DFT-LDA predicts that gallium monophosphide (space group R-3m) has a directionally averaged hole effective mass (harmonic mean) of 0.191 m_0. In experiments on GaP (sphalerite, F-43m), the hole mass is 0.67 m_e.
DFT (PBEsol) gives Al1 Si1 Y1 (space group Cmcm) an electronic density of states near the Fermi level (within about 0.2 eV) of 0.281 states/eV per atom.
CHGNet 0.3.0+D3(BJ) (machine-learned potential) predicts that ordered In0.75Al0.25N (space group R3m) (biaxially strained by +1.6% in the (0001) plane) has a strain energy of 3.961 meV/atom and a mean in-plane stress (negative in compression) of 2.683 GPa.
DFT (r2SCAN) predicts that ordered Ge0.25Si0.75O2 (space group C2) ([010] axis strained uniaxially by -0.8%) has a unit cell dimension a of 7.065 Å, a lattice constant b of 6.995 Å, a lattice parameter c of 6.925 Å, a density of 2.765 g cm⁻³, an avg. NN distance r_NN of 1.626 Å and a shortest O nearest-neighbour distance of 1.611 Å.
DFT (r2SCAN) predicts that a sheet of Mo1 Re1 S4 (+0.8% in-plane uniaxial strain perpendicular to the shortest lattice vector) has an electronic density of states near the Fermi level (within about 0.2 eV) of 0.465 states/eV per atom.
DFT (PBE) predicts that C8 Si4 Ta3 W1 (space group I-4m2) (remark: doubtful: it includes the strain energy of another functional's geometry) has a formation energy per atom of 0.26 eV/atom.
DFT (PBEsol) gives Ga2Al2PAs3 (space group P-4m2) (-0.5% biaxial strain in the (001) plane) a frequency of the lowest Γ-point optical mode (negative values denote imaginary frequencies) of 69.03 cm⁻¹.
PBE+D3(BJ) gives Hf4Se3S5 (space group Cm) (Cm order with 50% unlike pairs) a density of 6.781 g cm⁻³, an avg. NN distance r_NN of 2.567 Å, a unit cell dimension a of 12.63 Å, a lattice constant b of 7.294 Å, a lattice parameter c of 5.909 Å and a β (conventional cell) of 90.40 °.
DFT (r2SCAN) predicts that Co1 Ge2 Ir1 Mn2 (space group P-6m2) (remark: doubtful: it includes the strain energy of another functional's geometry) has a formation energy per atom of -0.21 eV/atom.
PBEsol+U predicts that cubic lead titanium oxide (space group Pm-3m) has a polycrystalline Poisson's ratio ν (Hill average) of 0.274, a longitudinal sound speed in the polycrystalline material of 6.233 km/s, a transverse wave speed c_T in a polycrystalline solid of 3.479 km/s and a Debye temperature from elastic constants of 499.6 K. Measurements on PbTiO3 (tetragonal perovskite, P4mm) find a Poisson's ratio of 0.2. Measurements on PbTiO3 (P4mm) find a Debye temperature of 337 K (polycrystal, calorimetric, specific heat).
MACE-MPA-0+D3(BJ) (machine-learned potential) predicts that Ge1 O8 Si2 Sn1 (space group Imm2) has a volume of 9.4 Å³ per atom.
PET-OMAD-S (machine-learned potential) gives Al1 As1 Bi1 Ga1 (space group I2_12_12_1) a frequency of the lowest Γ-point optical mode (negative values denote imaginary frequencies) of 43.41 cm⁻¹.